DFT results

tetragonal ordered PbSn₀.₅Ge₀.₅ (P4̄m2, no. 115), -3% uniaxial strain parallel to [110] by LAK -> cell volume per atom 38.1 Å^3/atom
Ta3NbO10 (Pm), +1% uniaxial strain along [001] by PBE -> cell volume per atom 14.2 Å^3/atom
ZrSi2O6 (C222) by MACE-MPA-0 (machine-learned potential) -> cell volume per atom 17.5 Å^3/atom
trigonal titania (TiO₂) (P3₂21, no. 154), +0.8% (0001) biaxial strain by GFN1-xTB (tight binding) -> cell volume per atom 17.1 Å^3/atom [experiment: unstrained TiO2 (P42/mnm): volume 10.39 Å³/atom (diffraction)]
hexagonal FH₂La (P6/mmm, no. 191), -2% uniaxial strain parallel to [112̄0] by PW91 -> cell volume per atom 17.4 Å^3/atom
HfCo6Ge4Si2 (P-6m2), +1% biaxial strain in the (11-20) plane by r²SCAN -> cell volume per atom 12.6 Å^3/atom
α-iron disilicide, +0.75% uniaxial strain parallel to [100] by PET-OMat-S (machine-learned potential) -> cell volume per atom 12.6 Å^3/atom [experiment: unstrained FeSi2 (P4/mmm): volume 12.47 Å³/atom (diffraction)]
TiTaC2 (R-3m), -0.8% uniaxial strain along [1-100] by PBEsol -> cell volume per atom 10.4 Å^3/atom
tetragonal ordered Si₀.₅Ge₀.₅ (I4̄m2, no. 119) by PET-OMAD-S (machine-learned potential) -> cell volume per atom 16.6 Å^3/atom
rhombohedral BFO (BiFeO₃) (R3c, no. 161), -0.5% (0001) biaxial strain by PET-OMat-S (machine-learned potential) (remark: not the ground state) -> cell volume per atom 12.8 Å^3/atom [experiment: unstrained BiFeO3 (R3c): volume 12.40 Å³/atom (10 K, diffraction)]
wurtzite boron nitride by PBE -> cell volume per atom 6.0 Å^3/atom [experiment: BN (F-43m): volume 5.91 Å³/atom (diffraction)]
Cd3SeTe2 (P-3m1), at 1.5 GPa by PET-MAD-S 1.6 (machine-learned potential) -> cell volume per atom 25.7 Å^3/atom